compound	symmetry	case	theory	remark	result	expt.
Zr4VC5	R-3m	-0.75% biaxial strain in the (0001) plane	PET-MAD-S 1.6 (machine-learned potential)	-	elastic strain energy 2.102 meV/atom; mean in-plane normal stress in the tension-positive convention -3.677 GPa	-
WHfO4	No. 65	-	PBE	-	DOS within ~0.2 eV of EF 0.704 states/eV per atom	-
Ti4CN3	No. 65	(100)-plane biaxial strain: +1%, cell clamped out of plane	PW91	-	DOS within ~0.2 eV of EF 0.388 states/eV per atom	-
As2P5I3	No. 8	external pressure of 8 GPa	PBE+D3(BJ)	-	longest center-to-vertex distance in the P coordination polyhedron 2.440 Å; (V − V0)/V0 -21.26 %	-
Pb4Te3Se	-	freestanding sheet	LDA	doubtful	ionization energy 4.95 eV	-
CdMgCl4	-	freestanding sheet, +0.8% in-plane biaxial strain	HSE06	-	ionization energy 8.94 eV	-
TaNbCo6	No. 123	shear strain of +3.6% between the [110] and [001] directions	PBE	-	average nearest-neighbor distance 2.534 Å; distance from cobalt to the closest atom in its first coordination shell 2.533 Å; longest center-to-vertex distance in the Co coordination polyhedron 2.602 Å	-
GeI2	-	freestanding sheet	PBEsol	-	conduction band minimum below the vacuum level 3.74 eV	-
MoSeTe	No. 160	-	PBE	-	theoretical bandgap energy 0.57 eV	-
HfNb3N4	No. 44	-	PET-OMat-S (machine-learned potential)	-	cell volume per atom 11.1 Å3/atom	-
In2B4N3P3	Amm2	at 4 GPa	PBE+D3(BJ)	-	longest center-to-vertex distance in the In coordination polyhedron 2.217 Å; (V − V0)/V0 -9.173 %	-
Be12Pt	No. 139	+1.5% uniaxial strain parallel to [001]	PBE	without LO-TO splitting	maximum zone-center phonon frequency (no LO-TO splitting) 819 cm-1	-
MnSnO3	No. 161	+2% isotropic strain within the (0001) plane	LDA	-	net magnetic moment μ 0.00 μB per atom	-
Ga3B3N5As	P3m1	-	PBE+D3(BJ)	-	cell volume per atom 10.0 Å3/atom	-
NaReS4	I41/amd	-	PBE	-	CBM effective mass 0.69 m₀	-
CsCl-type RbBr	Pm-3m	-	MACE-MPA-0 (machine-learned potential)	-	cell volume per atom 36.7 Å3/atom	RbBr (Fm-3m): volume 40.65 Å³/atom (diffraction)